Q: What does r2SCAN give for akimotoite (magnesium metasilicate)?
A: The total magnetic moment per atom is 0.00 μ_B/atom.

Task: estimate the optB86b-vdW result for SnNaP [P6_3mc].
Answer: total magnetic moment per atom 0.00 μ_B/atom

Q: What does the Bethe-Salpeter equation (on r2SCAN's bands, from G0W0's gap) give for RbClO4 (rubidium perchlorate) [F-43m] (gap: G0W0)?
A: The calculated E_opt (lowest bright exciton, QP gap from G0W0) is 8.17 eV.

Task: estimate the PBEsol result for SnPtSc [F-43m] (wavelength: 633, thickness: 10).
Answer: b* value 0.00, C* (CIE L*C*h) 6, solar absorptance of a flat surface 54 %, visible light transmittance of a film 10 nm thick 23 %, width of the energy window where the principal components of Re ε differ in sign 0.00 eV and absolute reflectance anisotropy between polarizations at 633 nm 0 points

Task: estimate the r2SCAN result for AuLaO3 [Pnma].
Answer: ΔH_f -1.99 eV/atom

Task: estimate the time-dependent r2SCAN result for 3C-carborundum.
Answer: TDDFT principal electron energy-loss peak position 22.5 eV

Q: What does HSE06+D3, of the electrons alone, at long wavelengths give for MoO3 (molybdic oxide) [P2_1]?
A: The index of refraction is 2.167 and the birefringence magnitude is 0.340.
Measurements on MoO3 (Pnma) find a refractive index of 2.3.

Task: estimate the r2SCAN+rVV10 result for Ga2InSe3 [C2/m].
Answer: volume per atom 26.4 A^3/atom

Q: What does r2SCAN+rVV10 give for Sn2ClF3 [P2_13]?
A: The D_calc is 4.77 g cm⁻³, the decomposition energy ΔE_d (compound minus competing phases) is -19 meV atom⁻¹ and the cohesive energy of the solid is 3.98 eV/atom.

Q: What does an independent-particle absorption spectrum (r2SCAN+rVV10, shifted to HSE06's gap) give for chalcopyrite cadmium silicon diarsenide (gap: HSE06, wavelength: 589, thickness: 500)?
A: The calculated optical absorption edge minus bandgap is 0.26 eV, the variation of the optical absorption onset with polarisation is 0.29 eV, the α(589 nm) is 2.99 per μm, the theoretical maximum solar cell efficiency for a film 500 nm thick is 24.8 %, the refractive index n (λ = 589 nm) is 3.89 and the 589 nm birefringence is 0.021.

Q: What does r2SCAN+rVV10 give for Hf2Te4O11Cl2 [P-1] (remark: without LO-TO splitting)?
A: The highest optical phonon frequency at Γ is 939 1/cm.

Task: estimate the r2SCAN result for NiCeAsN [P4/nmm].
Answer: room-temperature resistivity 57.6 micro-ohm cm

Task: estimate the PBEsol result for Th2YS [R3m].
Answer: PBEsol (∂P/∂T)_V at 300 K 1.86 MPa/K and abs((∂p/∂T)_V) (PBEsol, 300 K) 1.86 MPa/K

Task: estimate the r2SCAN result for LaBaTlF6 [P-6] (remark: without LO-TO splitting).
Answer: highest optical phonon frequency at Γ 386 1/cm

Q: What does r2SCAN+rVV10 give for Ga2O3 (gallia) [R3m]?
A: The volume per atom is 10.1 A^3/atom.
Experimentally, Ga2O3 (C2/m) has a volume of 10.44 Å³/atom (273 K, diffraction).

Q: What does r2SCAN give for ReBiCs2O6 [C2/c]?
A: The optical dielectric constant is 2.81, the minimum optical phonon frequency at q = 0 is 21 1/cm and the top of the phonon spectrum at Γ with the LO–TO correction applied is 994 1/cm.

Task: estimate the r2SCAN+rVV10 result for LiGaS2 [I-42d].
Answer: volume per atom 19.7 A^3/atom
Measurements on LiGaS2 (Pna21) find a volume of 19.90 Å³/atom (diffraction).

Q: What does HSE06 give for SiB2O5 [R32]?
A: The calculated smallest direct band-gap energy E_g,dir is 7.78 eV.

Q: What does r2SCAN give for LuPd2CdSb2 [R3m]?
A: The D_calc is 9.16 g cm⁻³, the cohesive energy of the solid is 3.85 eV/atom and the density of states at the Fermi energy is 0.288 per eV per atom.

Task: estimate the HSE06 result for Tl2Po2O5 [I-4m2].
Answer: calculated smallest direct band-gap energy E_g,dir 1.41 eV

Q: What does PBEsol give for Pt5YP [P4/mmm]?
A: The total magnetic moment per atom is 0.00 μ_B/atom.

Task: estimate the PBEsol result for RaMg [Pm-3m].
Answer: volume per atom 42.6 A^3/atom

Task: estimate the r2SCAN result for AlVO4 [Fd-3m].
Answer: ΔH_f -2.69 eV/atom

Task: estimate the r2SCAN+rVV10 result for K2AuH2 [I4/mmm].
Answer: ΔH_f -0.23 eV/atom